Q: What does PW91 give for Hf2ScKO6 (Pmm2, orthorhombic)?
A: The V/N is 14.5 A^3/atom.

Q: What does GGA-PBE give for a neutral tin-on-silicon antisite in SiSn (Imm2, orthorhombic) (32-atom cell)?
A: The calculated energy gap between occupied and unoccupied states is 0.000 eV.

Q: What does GGA-PBEsol give for the MgGaScO4 (11-20) surface (R3m, rhombohedral) (6.7 Å film)?
A: The EA is 2.68 eV.

Task: estimate the GGA-PBEsol result for germanium replacing aluminum (site 1 of 2) in Al2InScS6 (R3, rhombohedral) (1 in 8) (remark: doubtful).
Answer: energy of substitution 2.45 eV

Task: estimate the GGA-PBEsol result for a neutral tantalum vacancy in C15 V2Ta (24-atom cell, Ta-rich).
Answer: defect formation energy 5.71 eV

Q: What does GGA-PBEsol give for TaP (I4_1md, tetragonal)?
A: The unit-cell parameter a is 3.313 Å, the unit-cell edge length c is 11.30 Å, the volumetric mass density is 11.35 g cm⁻³, the average nearest-neighbour interatomic distance is 2.512 Å and the shortest interatomic distance is 2.512 Å.
Measurements on it find a = 3.319, c = 11.341 Å (NbAs type) and a density of 11.15 g/cm³ (tetragonal).

Task: estimate the PW91 result for aluminum replacing silicon (site 1 of 2) in Ge2Si (P3m1, trigonal) (under +4.5% of biaxial strain in the (0001) plane ({111} on the underlying cubic axes), 1 in 8).
Answer: calculated energy gap between occupied and unoccupied states 0.000 eV

Q: What does revPBE give for Zn2MgO3 (Imm2, orthorhombic)?
A: The calculated band gap is 1.57 eV.
In the lab, Zn2MgO3 (alloy, P63mc) shows a band gap of 3.99 eV (film, optical transmission).

Q: What does GGA-PBE give for a neutral niobium vacancy in NbSe2 (P6_3/mmc, hexagonal) (24-atom cell)?
A: The density of states within about 0.4 eV of the Fermi energy is 0.599 states/eV per atom.

Task: estimate the AM05 result for lead replacing zirconium in SnZrTe (P4/nmm, tetragonal) (1 in 8).
Answer: density of states within about 0.4 eV of the Fermi energy 0.269 states/eV per atom

Q: What does GGA-PBEsol give for Hf2Ti6CN7 (I4/mmm)?
A: The unit-cell parameter a is 6.088 Å and the unit-cell edge length c is 8.639 Å.

Q: What does PBE+D3(BJ) give for NiBrI (R3m, rhombohedral)?
A: The maximum spin magnetic moment on a single atom is 1.258 Bohr magnetons.

Q: What does GGA-PBEsol give for a neutral strontium vacancy in cubic SrF2 (24-atom cell)?
A: The total spin magnetic moment of the cell is 2 Bohr magnetons and the maximum spin magnetic moment on a single atom is 0.143 Bohr magnetons.

Task: estimate the MACE-MPA-0 (machine-learned potential) result for Ni2CoFe (Pmmm, orthorhombic).
Answer: formation energy from the elements -0.04 eV atom⁻¹

Task: estimate the GGA-PBEsol result for the epsilon-TaN (10-10) surface (P-62m, hexagonal) (12.0 Å film) (remark: doubtful: the k-mesh, or the interpolation on it, may be too coarse).
Answer: density of states within about 0.2 eV of the Fermi energy 0.354 states/eV per atom

Q: What does GGA-PBEsol give for boron replacing nitrogen (site 7 of 8) in V2Nb3Ta3N8 (P3m1, trigonal) (4.17% B)?
A: The unit-cell parameter a is 2.897 Å, the unit-cell edge length c is 22.44 Å, the avg. dopant–NN distance (6 neighbors) is 2.223 Å and the volumetric strain based on volume per atom is 0.577 %.

Task: estimate the LDA result for the (10-10) surface of WMo2 (P-3m1) (7.6 Å film).
Answer: E_surf 3.58 J m⁻²

Q: What does MACE-MPA-0 (machine-learned potential) give for niobium replacing tin (site 1 of 2) in a sheet of Sn3TaSe8 (1 in 6)?
A: The energy of substitution is -1.13 eV.

Task: estimate the GGA-PBE result for the TaAgK2S4 (010) surface (Fddd, orthorhombic) (16.9 Å film).
Answer: E_surf 0.19 J m⁻²

Task: estimate the GGA-PBEsol result for the (100) surface of Fe3CoNi3 (Imm2) (4.9 Å film).
Answer: E_surf 2.73 J m⁻²

Q: What does GGA-PBEsol give for the Ag2S (010) surface (Cmcm, orthorhombic) (6.9 Å film)?
A: The E_surf is 0.23 J m⁻².

Task: estimate the LDA result for a two-dimensional (2D) nanosheet of rhombohedral CrBr3 (1 layer).
Answer: calculated band gap 1.34 eV
Measurements on bulk CrBr3 (R-3) find an optical gap of 1.48 eV (1.6 K, photoluminescence).

Task: estimate the PET-MAD-S 1.6+D3(BJ) (machine-learned potential) result for a two-dimensional (2D) nanosheet of WSSe (P3m1, trigonal) (1 layer).
Answer: formation energy from the elements -0.72 eV atom⁻¹

Q: What does PBEsol+D3 give for a neutral H vacancy in tetragonal CsHF2 (I4/mcm) (32-atom cell)?
A: The total spin magnetic moment of the cell is 1 Bohr magnetons and the maximum spin magnetic moment on a single atom is 0.484 Bohr magnetons.

Q: What does GGA-PBEsol give for the InGaPSb (11-20) surface (R3m, rhombohedral) (4.2 Å film)?
A: The EA is 3.74 eV.

Q: What does LDA give for a thin film exposing the (001) face of Ru (about 10 Å thick, with Co for the outermost Ru)?
A: The calculated band gap is 0.00 eV.

Task: estimate the LDA result for the B31 NiSi (001) surface (8.4 Å film).
Answer: calculated band gap 0.00 eV
Experiment gives bulk NiSi (Pnma) a band gap of 0 eV (a metal, no gap).

Q: What does PBE+D3(BJ) give for Hf3S3Te2Se (P31m, trigonal)?
A: The formation energy from the elements is -1.33 eV atom⁻¹.

Q: What does GGA-PBE give for sulfur replacing chlorine in PtK2Cl4 (P4/mmm, tetragonal) (1 in 16)?
A: The total spin magnetic moment of the cell is 1 Bohr magnetons and the maximum spin magnetic moment on a single atom is 0.302 Bohr magnetons.

Q: What does RPBE give for the fluorite-type NiSi2 (111) surface (9.3 Å film)?
A: The density of states within about 0.2 eV of the Fermi energy is 0.334 states/eV per atom.

Task: estimate the SevenNet-0 (machine-learned potential) result for InAlGaScO6 (R3, rhombohedral).
Answer: G_H 63.56 GPa, Young's modulus E in the Hill approximation 164.3 GPa, c11 268.4 GPa, c12 112.1 GPa, c13 62.59 GPa and c33 202.9 GPa

Task: estimate the PET-OMAD-S (machine-learned potential) result for PdPtSi2 (Pmn2_1, orthorhombic).
Answer: B_0 173 GPa